Task: estimate the r2SCAN result for monoclinic UCd2O5 in No. 15 (under biaxial strain of +1% in the (001) plane) (remark: without LO-TO splitting).
Answer: ω_max(Γ) 714 cm^-1

Q: What does r2SCAN give for rhombohedral ordered In0.5Ga2.5BSb4 in No. 160?
A: The volume per atom is 26.9 Å³ per atom.

Task: estimate the r2SCAN result for orthorhombic PbHg3STe3 in No. 25.
Answer: formation energy -0.22 eV per atom

Task: estimate the HSE06 result for monoclinic SrGe5Te6 in No. 12 (remark: doubtful).
Answer: hole eff. mass (directional harmonic avg.) 0.115 m_e

Q: What does PET-MAD-S 1.6 (machine-learned potential) give for orthorhombic CrCo in No. 62 (at 10 gigapascals)?
A: The volume per atom is 10.1 Å³ per atom.

Task: estimate the r2SCAN result for Sr2NiTaO6 in Fm-3m (spins ferromagnetic).
Answer: volume per atom 12.1 Å³ per atom

Task: estimate the r²SCAN+D3(BJ) result for C10H10Cl4N2Zn in P21/c.
Answer: volume per atom 12.2 Å³ per atom
Measurements on it find a volume of 12.59 Å³/atom (173 K, diffraction).

Q: What does vdW-DF3-opt1 give for wurtzite HgS in P63mc?
A: The formation energy is -0.20 eV per atom.
Experiment gives HgS (P3121) a formation enthalpy of -58.2 kJ/mol, or -0.302 eV/atom (298 K, red form).